Ag2Gd (space group I4/mmm, #139) by PET-OMATPES (a learned potential that was trained on r2SCAN), at its own relaxed structure and not DFT's → heat of formation -0.26 eV/atom
β-beryllium diiodide by rVV10 → heat of formation -0.52 eV/atom [measured: BeI2 (phase not stated): formation enthalpy -192.5 kJ/mol (298.15 K)]
NdIr2 (space group Fd-3m) by HSEsol → heat of formation -0.77 eV/atom [measured: formation enthalpy -202.8 kJ/mol (powder, direct synthesis calorimetry)]
C15 Pt2La by revTPSS → heat of formation -1.03 eV/atom
brunogeierite (iron(II) orthogermanate) by DFT (PBE) → heat of formation -1.23 eV/atom
hexagonal terbium indate (space group P63cm, #185) by B3LYP → heat of formation -2.79 eV/atom
EuCdGeSe4 (space group Ama2) by rVV10 → heat of formation -0.85 eV/atom
CuAl2-type iron hemiboride, single point on the r2SCAN geometry by RPA → heat of formation -0.24 eV/atom [measured: formation enthalpy -71.13 kJ/mol (298 K)]
Pb2O3 (space group P21/c) by revPBE → heat of formation -0.81 eV/atom [measured: formation enthalpy -491.7 kJ/mol (298 K)]
demicheleite-(I) (bismuth thioiodide) by revPBE (remark: it relaxed far from the starting structure) → heat of formation -0.40 eV/atom [measured: formation enthalpy -121.2 kJ/mol (powder, 298 K, EMF with an ionic-liquid electrolyte)]
perovskite sodium magnesium trifluoride (space group Pnma, #62) by r2SCAN+rVV10 → heat of formation -3.55 eV/atom [measured: formation enthalpy -1702 kJ/mol (powder, 298 K, precipitation calorimetry)]
La2MgTiO6 (space group P21/c) by BLYP → heat of formation -3.39 eV/atom